According to GGA-PBEsol, BaSrRuO4 (space group I4mm) ((001) in-plane biaxial strain of +2%) has a lattice parameter a of 3.969 Å, a lattice parameter c of 12.92 Å, a crystallographic density Dx of 6.364 g/cm3, a mean nearest-neighbour (NN) spacing of 2.161 Å, a min. Ru–1NN distance of 1.985 Å and a longest Ru bond length in the first coordination shell of 2.082 Å.
According to rev-vdW-DF2, Mo2SSe2Te (space group P3m1) (ordered, space group P3m1, 8% unlike pairs) has a lattice parameter a of 3.326 Å, a lattice parameter c of 13.11 Å, a crystallographic density Dx of 6.733 g/cm3 and a mean nearest-neighbour (NN) spacing of 2.535 Å.
According to GGA-PBEsol, ordered Ge0.125Si0.875 (space group R3m) ((0001) in-plane biaxial strain of -2.25%) has a lattice parameter a of 3.776 Å, a lattice parameter c of 38.21 Å, a crystallographic density Dx of 2.843 g/cm3, a mean nearest-neighbour (NN) spacing of 2.331 Å, a min. Ge–1NN distance of 2.344 Å and a longest Ge bond length in the first coordination shell of 2.393 Å.
At the GGA-PBEsol level, Cu2MnGaTe4 (space group I-4) ((001) in-plane biaxial strain of -0.8%) shows a lattice parameter a of 5.891 Å, a lattice parameter c of 12.12 Å, a crystallographic density Dx of 6.016 g/cm3, a mean nearest-neighbour (NN) spacing of 2.553 Å, a min. Ga–1NN distance of 2.633 Å and a longest Ga bond length in the first coordination shell of 2.633 Å.
At the GGA-PBE level, a two-dimensional crystal of ZnCdP2S6 shows a lattice parameter a of 6.146 Å, a mean nearest-neighbour (NN) spacing of 2.174 Å, a distance between the outermost atomic planes of 3.321 Å, a min. S–1NN distance of 2.051 Å and a longest S bond length in the first coordination shell of 2.051 Å.
Measurements on SrMnO3 (C2221) find a = 5.444, b = 9.421, c = 9.063 Å (4-layer polytype, powder, 100 K, combined neutron and synchrotron X-ray Rietveld refinement, on the paper's own axes). According to PBE+U, low-temperature 4H-SrMnO3 has a lattice parameter a of 5.531 Å, a b of 9.556 Å and a lattice parameter c of 9.232 Å.
According to GGA-PBE, ordered Zr0.25Ti0.75O2 (space group C222) has a lattice parameter a of 5.449 Å, a b of 10.01 Å, a lattice parameter c of 5.456 Å, a crystallographic density Dx of 4.051 g/cm3, a mean nearest-neighbour (NN) spacing of 1.957 Å and a min. Ti–1NN distance of 1.929 Å.
At the GGA-PBEsol level, MgZn3O4 (space group Amm2) (-3.6% biaxial strain in the (010) plane) shows a lattice parameter a of 3.146 Å, a b of 8.107 Å, a lattice parameter c of 7.510 Å, a crystallographic density Dx of 4.931 g/cm3, a mean nearest-neighbour (NN) spacing of 1.919 Å and a min. Mg–1NN distance of 1.898 Å.
According to PBE+D3(BJ), AsGaSe2Te (space group R3m) has a lattice parameter a of 3.857 Å, a lattice parameter c of 27.42 Å, a crystallographic density Dx of 6.067 g/cm3 and a mean nearest-neighbour (NN) spacing of 2.684 Å.
According to GGA-PBE, TiW2NbSi4 (space group Pmm2) (+2.4% uniaxial strain along [100]) has a lattice parameter a of 3.089 Å, a b of 7.696 Å, a lattice parameter c of 5.180 Å, a crystallographic density Dx of 8.371 g/cm3, a mean nearest-neighbour (NN) spacing of 2.578 Å and a min. Si–1NN distance of 2.550 Å.
According to GGA-PBEsol, Fe3Co3Zn2C2 (space group P4mm) has a lattice parameter a of 3.706 Å, a lattice parameter c of 7.418 Å, a crystallographic density Dx of 8.133 g/cm3 and a mean nearest-neighbour (NN) spacing of 2.000 Å.
At the GGA-PBE level, BaSrHf2O6 (space group Pmm2) (+2.4% uniaxial strain parallel to [001]) shows a lattice parameter a of 4.160 Å, a b of 5.865 Å, a lattice parameter c of 6.055 Å, a crystallographic density Dx of 7.619 g/cm3, a mean nearest-neighbour (NN) spacing of 2.228 Å and a min. Ba–1NN distance of 2.933 Å.
According to r2SCAN meta-GGA, TaW3Mo2 (space group Cm) (-3% uniaxial strain along [010]) has a lattice parameter a of 9.657 Å, a b of 4.378 Å, a lattice parameter c of 5.566 Å, a crystallographic density Dx of 16.00 g/cm3, a mean nearest-neighbour (NN) spacing of 2.706 Å and a min. Mo–1NN distance of 2.708 Å.
At the GGA-PBEsol level, YMn3Nb3Ge6 (space group P6mm) shows a lattice parameter a of 5.381 Å, a lattice parameter c of 8.339 Å, a crystallographic density Dx of 7.688 g/cm3 and a mean nearest-neighbour (NN) spacing of 2.560 Å.
According to PBE+U, Tl2CoAlF7 (space group Imma) has a lattice parameter a of 7.703 Å, a b of 10.56 Å and a lattice parameter c of 8.283 Å.
According to GGA-PBE, Hg2ZnTe3 (space group C2) (+0.5% uniaxial strain parallel to [100]) has a lattice parameter a of 7.555 Å, a b of 4.898 Å, a lattice parameter c of 10.35 Å, a crystallographic density Dx of 7.387 g/cm3, a mean nearest-neighbour (NN) spacing of 2.712 Å and a min. Te–1NN distance of 2.687 Å.
Measurements on Nb3Ge (Pm-3n) find a = 5.174 Å (A15) and a density of 8.47 g/cm³ (β-W type, X-ray density). According to r2SCAN meta-GGA, A15 Nb3Ge has a lattice parameter a of 5.145 Å, a crystallographic density Dx of 8.569 g/cm3 and a mean nearest-neighbour (NN) spacing of 2.648 Å.
At the GGA-PBEsol level, ordered Ge1.5Si1.5N4 (space group C2) (-4.5% uniaxial strain parallel to [001]) shows a lattice parameter a of 9.272 Å, a b of 6.761 Å, a lattice parameter c of 6.306 Å, a crystallographic density Dx of 4.728 g/cm3, a mean nearest-neighbour (NN) spacing of 1.761 Å and a min. N–1NN distance of 1.728 Å.
At the GGA-PBE level, TaNb3C2N2 (space group R-3m) (+0.8% biaxial strain in the (0001) plane) shows a lattice parameter a of 3.174 Å, a lattice parameter c of 30.59 Å, a crystallographic density Dx of 9.550 g/cm3, a mean nearest-neighbour (NN) spacing of 2.224 Å, a min. N–1NN distance of 2.213 Å and a longest N bond length in the first coordination shell of 2.250 Å.
According to DFT-LDA, SiTi3Se8 (space group P-4m2) (at 1 GPa) has a lattice parameter a of 4.314 Å, a lattice parameter c of 12.82 Å, a crystallographic density Dx of 5.592 g/cm3, a mean nearest-neighbour (NN) spacing of 2.474 Å and an average of the 4 shortest interatomic distances from the Si site of 2.476 Å.
According to GGA-PBEsol, Fe2PBr (space group R-3m) (at p = 3 GPa) has a lattice parameter a of 3.390 Å, a lattice parameter c of 16.98 Å, a crystallographic density Dx of 6.563 g/cm3, a mean nearest-neighbour (NN) spacing of 2.305 Å, a min. Br–1NN distance of 2.736 Å and a longest Br bond length in the first coordination shell of 2.736 Å.
At the GGA-PBE level, Ga2NP (space group R3m) shows a lattice parameter a of 3.563 Å, a lattice parameter c of 35.20 Å, a crystallographic density Dx of 4.749 g/cm3 and a mean nearest-neighbour (NN) spacing of 2.103 Å.
Experimentally, unstrained BaS (Fm-3m) has a density of 4.25 g/cm³ (given as specific gravity). According to GGA-PBEsol, BaS (space group P6_3/mmc) (+2.4% uniaxial strain parallel to [1-100]) has a lattice parameter a of 4.444 Å, a lattice parameter c of 7.654 Å, a crystallographic density Dx of 4.372 g/cm3, a mean nearest-neighbour (NN) spacing of 3.179 Å, a min. S–1NN distance of 3.179 Å and a longest S bond length in the first coordination shell of 3.194 Å.
According to GGA-PBE, MgIn2HfO6 (space group P-6m2) has a lattice parameter a of 3.544 Å, a lattice parameter c of 12.06 Å, a crystallographic density Dx of 6.689 g/cm3 and a mean nearest-neighbour (NN) spacing of 2.053 Å.